Calculated properties

According to DFT-r2SCAN, α-ZnSO4 has a cell volume per atom of 11.4 A^3/atom. Measurements on it find a volume of 11.55 Å³/atom (diffraction).
According to DFT-r2SCAN, Fe7Ni5 (space group P4/mmm) has a heat of formation of -0.08 eV per atom.
According to r2SCAN+rVV10, InSn2Sb (space group I-42d) has a ΔE (α-NaFeO2 type − this phase) of 32 meV atom⁻¹.
At the DFT-r2SCAN level, ScCo3B2 (space group P6/mmm) shows a maximum local magnetic moment of 0.55 μB, a saturation magnetization of 0.00 T, an absolute spin polarisation at the Fermi level of 0.00 % and an energy gain of the FM state over the most stable alternative spin configuration of -13 meV per magnetic atom.
At the r2SCAN+rVV10 level, InSbTe3 (space group P21/m) shows a calculated density of 6.39 g/cm^3, a formation energy with respect to competing phases of 13 meV atom⁻¹, an atomization energy per atom of 2.85 eV per atom and a N(E_F) of 0.04 per eV per atom.
At the r2SCAN+U+rVV10 level, tetragonal Ni4(PO4)3 (space group I-42d) shows a cell volume per atom of 10.1 A^3/atom.
According to DFT-r2SCAN, Ca3Pd7As4 (space group C2/m) has a heat of formation of -0.82 eV per atom.
At the DFT-r2SCAN level, hexagonal Ta2Mn3Ru (space group P63/mmc) shows a heat of formation of -0.18 eV per atom.